Computed values

Calculations on simple cubic Sn with AM05 yield a volume per atom of 28 Å³ per atom. Measurements on Sn (I41/amd) find a volume of 27.05 Å³/atom (diffraction).
With PET-OMat-S (machine-learned potential), we obtain for akimotoite (MgSiO3) (R-3) (+2% uniaxial strain along [0001]) a volume per atom of 9 Å³ per atom. Measurements on unstrained MgSiO3 (R-3) find a volume of 8.75 Å³/atom (diffraction).